First-principles data

compound; symmetry; system; functional; remark; result; experimental value
Sc₂O₂Te; I4/mmm; -; LAK; -; electron effective mass 1.37 m₀; -
SiSn; Fm-3m; -; r²SCAN; -; "DOS near EF (about ±0.2 eV) 0.507 states/eV per atom; average Fermi velocity 12.90 10⁵ m/s; Hill shear modulus 28.04 GPa; isotropic Young's modulus in the Voigt–Reuss–Hill (VRH) scheme 74.60 GPa; E − E(R-3m) 181.8 meV atom⁻¹; ν_VRH 0.330"; -
Sn₂AlAgNa₄; C2/m; -; GGA-PBEsol; -; "smallest first-neighbour distance of silver 2.762 Å; first-shell Ag bond distance (max.) 2.777 Å"; -
pyrophanite (TiMnO₃); -; biaxially strained by -4.5% in the (0001) plane, cell otherwise fixed; AM05; -; magnetic moment per atom 0.00 μB/atom; -
LiInSn2As4; I-4; at 3 GPa; PBE0@PBE; -; calculated band gap Eg 1.59 eV; -
Li₄TeSeO₈; Amm2; biaxially strained by +3% in the (001) plane, cell otherwise fixed; SCAN; -; direction-averaged hole mass mh (harmonic mean) 3.000 m₀; -
2H-MoTe2; P63/mmc; +3.6% uniaxial strain along [1-100]; r2SCAN+rVV10; without LO-TO splitting; highest phonon wavenumber at q = 0 (without LO–TO splitting) 290 cm⁻¹; unstrained MoTe2 (P63/mmc): highest zone-centre phonon 290 cm⁻¹ (micro-Raman)
BiLiGe₂O₆; P4/mmm; -; GGA-PBE; -; ΔEf -1.39 eV atom⁻¹; -
LaAgSTe; P21/c; -; WC; -; calculated band gap Eg 0.65 eV; -
Fe₂BiTiO₆; R3; -; PET-OMat-S (machine-learned potential); -; elastic modulus C44 23.42 GPa; -
PbZrBa₂O₆; Fm-3m; -; MACE-MPA-0 (machine-learned potential); -; "Hill shear modulus 66.71 GPa; isotropic Young's modulus in the Voigt–Reuss–Hill (VRH) scheme 170.9 GPa; elastic modulus C11 230.0 GPa; elastic modulus C12 79.69 GPa; elastic modulus C44 61.60 GPa; ν_VRH 0.281"; -
BiCsF₆; R-3; sheared by +3.6% between the [1-100] and [0001] axes; PET-MAD-S 1.6 (machine-learned potential); -; "strain-induced change in total energy 0.125 meV atom⁻¹; τ 0.088 GPa"; -
Mo₂TaB₆; P6/mmm; -; GGA-PBEsol; -; DOS near EF (about ±0.2 eV) 0.486 states/eV per atom; -
Ti₂CaBaO₆; P4/mmm; +1% biaxial strain parallel to (001); rigid-ion Morse (force field); -; frequency of the lowest Γ-point optical mode (negative values denote imaginary frequencies) 93.42 cm⁻¹; -
Nb₃TaP₄; C2; -; GGA-PBEsol; -; cell volume per atom 15.5 Å3/atom; -
CoIrSi₂; P2₁; uniaxial [001] strain of -2.4%; GGA-PBE; -; "a-axis lattice constant 4.649 Å; cell parameter along the b axis 4.669 Å; c lattice constant 4.514 Å; mass density 10.42 g/cm3; mean NN distance 2.364 Å; smallest first-neighbour distance of silicon 2.319 Å"; -
GaInO₃ II; -; uniaxially strained by +3% along [0001], zero transverse strain; r2SCAN+rVV10; doubtful; direction-averaged hole mass mh (harmonic mean) 1.742 m₀; -
Fe2PCl; P3m1; on the lattice of Co2PCl; GGA-PBEsol; -; magnetic moment per atom 0.99 μB/atom; -
In₂Cu₃Rh₃; R-3m; -; SevenNet-l3i5 (machine-learned potential); -; "elastic modulus C11 191.3 GPa; elastic modulus C12 130.7 GPa; elastic modulus C13 91.86 GPa; elastic modulus C33 193.3 GPa; elastic modulus C44 2.79 GPa"; -
SbGaAl2N4; Pm; -; GGA-PBEsol; -; average Sb-site bond length (4 nearest neighbors) 2.200 Å; -
Au₃Pd₃Sb₂; R-3m; -; MACE-MPA-0 (machine-learned potential); -; "elastic modulus C11 144.3 GPa; elastic modulus C12 121.0 GPa; elastic modulus C13 74.42 GPa; elastic modulus C33 108.5 GPa; elastic modulus C44 5.44 GPa"; -
Ta3CN2; Pmm2; -2.4% uniaxial strain along [100], other dimensions held; PW91; -; DOS near EF (about ±0.4 eV) 0.239 states/eV per atom; -
MoW₂S₆O₃; Cmmm; under 3 GPa; GGA-PBEsol; -; cell volume per atom 21.9 Å3/atom; -
D019 Al₃Y; P6₃/mmc; -3.6% biaxial strain parallel to (0001); r²SCAN; doubtful; "DOS near EF (about ±0.2 eV) 0.414 states/eV per atom; strain-induced change in total energy 27.17 meV atom⁻¹"; -